First-principles data

compound & space group & case & theory & remark & result & observed \\
\hline
In$_{3}$Pd$_{2}$ & P$\bar{3}$m1, #164 & - & PBEsol & - & volume 19.6 Å³ per atom & - \\
Pt$_{4}$Ti & R$\bar{3}$m, #166 & - & HSE06 & - & volume 15.2 Å³ per atom & - \\
HfCrCN & Pmma, #51 & 2 + 2 superlattice & HSEsol & - & net magnetic moment 0.68 μB per atom & - \\
HgMg$_{2}$As$_{2}$ & P3m1, #156 & - & LDA & - & reflectance at 589 nm 48.82 %; refractive index at 589 nm 4.559; extinction coefficient at 589 nm 2.175; refractive index at 193 nm 0.830; extinction coefficient at 193 nm 2.214 & - \\
Ag$_{2}$CaSrAsP & P$\bar{3}$m1, #164 & 2 + 2 superlattice & r2SCAN & - & calculated band gap 0.30 eV & - \\
CdSe & P63/mmc & - & MACE-MPA-0 (machine-learned potential) & - & volume 23.9 Å³ per atom & CdSe (P63mc): volume 28.05 Å³/atom (diffraction) \\
ZnPbSbF & P4/nmm, #129 & - & r2SCAN & - & formation energy -0.95 eV per atom & - \\
AgCuC$_{4}$N$_{6}$ & Amm2, #38 & 2 + 2 superlattice & r2SCAN+D3(BJ) & doubtful: two programs disagree under rev-vdW-DF2 & volume 13.1 Å³ per atom & - \\
TiWTa$_{2}$ & P4/mmm, #123 & - & PET-OMat-S (machine-learned potential) & - & formation energy 0.00 eV per atom & - \\
AgCdInS3 & Cm & - & PBEsol & - & formation energy -0.48 eV per atom & - \\
PtTi$_{2}$ & I4/mmm, #139 & - & EV93 & - & density of states within about 0.4 eV of the Fermi level 0.709 states/eV per atom & - \\
WPd4 & I4/m & - & r2SCAN & - & density of states within about 0.4 eV of the Fermi level 0.651 states/eV per atom & - \\
AgLi$_{4}$ & I4/m, #87 & - & HSE06 & doubtful: it includes the strain energy of another functional's geometry & formation energy -0.10 eV per atom & - \\
ZnCo$_{2}$Fe & Fm$\bar{3}$m, #225 & - & r2SCAN-L & doubtful: it includes the strain energy of another functional's geometry & formation energy -0.05 eV per atom & - \\
SnSr$_{6}$SiO$_{2}$ & P4/mmm, #123 & 2 + 2 superlattice & r2SCAN & - & volume 26.4 Å³ per atom & - \\
Pd$_{2}$Ni$_{2}$Si & Cmmm, #65 & 3 + 3 superlattice & PBEsol & - & reflectance at 589 nm 57.64 %; refractive index at 589 nm 2.535; extinction coefficient at 589 nm 3.383; refractive index at 193 nm 1.267; extinction coefficient at 193 nm 1.725 & - \\
Zn$_{2}$Au$_{3}$Nb & P4/mmm, #123 & - & r2SCAN & - & formation energy -0.21 eV per atom & - \\
AlAu$_{2}$ & Pnma, #62 & - & PBEsol & - & density of states within about 0.4 eV of the Fermi level 0.208 states/eV per atom & - \\
TiNi2Si2 & I4/mmm & - & MACE-MPA-0 (machine-learned potential) & - & volume 13.1 Å³ per atom & - \\
CuNb$_{2}$ & I4/mcm, #140 & - & LAK & - & calculated band gap 0.00 eV & - \\
Ta$_{2}$Zr$_{2}$In$_{2}$AlGa & P4mm & superlattice with 2/2 periodicity & r2SCAN & - & volume 19.0 Å³ per atom & - \\
Sn$_{2}$Ir$_{2}$Mg & Pmmn, #59 & - & PBEsol & - & density of states within about 0.4 eV of the Fermi level 0.405 states/eV per atom & - \\
Sc$_{4}$CdMgO$_{2}$ & R$\bar{3}$m, #166 & 1 + 1 superlattice & r2SCAN & - & volume 16.9 Å³ per atom & - \\
Co4Fe & R-3m & - & PBEsol & - & lattice constant a 2.462 Å; lattice constant c 30.22 Å; density 9.157 g/cm³; mean distance to the nearest neighbour 2.444 Å; mean distance from Fe to its 12 nearest neighbours 2.478 Å & - \\